cubic Laves phase Pt2Y: theory against experiment

Lattice constant a. Calculations give 7.689 Å with PBE, 7.55 Å with LDA and 7.594 Å with PBEsol. In the lab it is 7.59 Å (C15), 7.607 Å (C15 Cu2Mg type), 7.576 Å and 7.594 Å (MgCu2 type (C15)).

Volume. Calculations give 18.25 Å³/atom with PBEsol, 18.37 Å³/atom with WC, 19.07 Å³/atom with SevenNet-0 (machine-learned potential), 17.8 Å³/atom with LDA, 18.94 Å³/atom with PBE, 18.57 Å³/atom with PET-MAD-S 1.6 (machine-learned potential), 19.06 Å³/atom with CHGNet 0.3.0 (machine-learned potential), 18.93 Å³/atom with PET-OMat-S (machine-learned potential), 18.63 Å³/atom with r2SCAN, 19.31 Å³/atom with RPBE, 18.73 Å³/atom with rev-vdW-DF2 and 18.43 Å³/atom with r2SCAN+rVV10. Experiment gives 18.22 Å³/atom (diffraction), 18.34 Å³/atom (diffraction) and 18.12 Å³/atom (diffraction).

Superconducting temperature. Calculations give 0.8 K with isotropic Eliashberg theory in PBEsol and 1.4 K with anisotropic Eliashberg theory in PBEsol. Measurements give 1.57 K (C15) and 1.7 K (C15).

Band gap. Calculations give 0.00 eV with PBEsol, 0.00 eV with RPBE, 0.00 eV with LDA+SOC, 0.00 eV with WC, 0.00 eV with LDA, 0.00 eV with r2SCAN, 0.00 eV with r2SCAN+rVV10, 0.00 eV with rev-vdW-DF2 and 0.00 eV with PBE. Experiment gives 0 eV (C15, a metal, no gap).